First-principles data

HfSnO$_4$ in No. 115
functional: r²SCAN
remark: doubtful: it includes the strain energy of another functional's geometry
formation energy per atom: -2.82 eV atom⁻¹

BAl2N3 in P3m1
functional: GGA-PBEsol
volume per atom: 9.0 Å³ per atom

L10 PtZn
functional: LDA
wavenumber of the lowest-lying optical phonon at the Brillouin zone centre (negative if imaginary): 165.0 cm⁻¹

rocksalt LiCl in No. 225, -1% strain applied along the [111] axis
functional: PET-MAD-S 1.6 (machine-learned potential)
volume per atom: 16.7 Å³ per atom
experiment: unstrained LiCl (Fm-3m): volume = 17.00 Å³/atom (diffraction)

CoFe in No. 221
functional: LAK
magnetic moment: 2.42 μB per atom
experiment: saturation moment per atom = 2.5 μB (ordered CsCl type, 298 K, atomically ordered, approximate value)

In$_2$GeSiO$_7$ in No. 8
functional: GGA-PBE
lattice parameter a: 6.719 Å
unit cell dimension b: 8.858 Å
lattice parameter c: 4.888 Å
crystallographic density D$_x$: 5.174 g cm⁻³
average nearest-neighbor distance ⟨d$_{NN}$⟩: 1.774 Å
conventional unit-cell parameter β: 102.6 deg

C, sheet
functional: HSEsol
remark: doubtful
vacuum work function: 4.33 eV

wurtzite AlN in P63mc, on the lattice of GaN
functional: r²SCAN
calculated E$_g$ (direct): 3.969 eV
experiment: unstrained AlN (2H, P63mc): band gap = 6.2 eV (direct)